Calculated properties

| compound | system | measured | method | atomic volume [Å3/atom] |
|---|---|---|---|---|
| α-La2WO6 | -1.5% biaxial strain in the (001) plane | unstrained La2WO6 (Pmn21): volume 15.04 Å³/atom (298 K, diffraction) | DFT-PBEsol | 14.6 |